How well do first-principles methods describe rutile-like CoC4N6?

Volume: calculated: r2SCAN 14.27 Å³/atom | experiment: 14.16 Å³/atom (123 K, diffraction)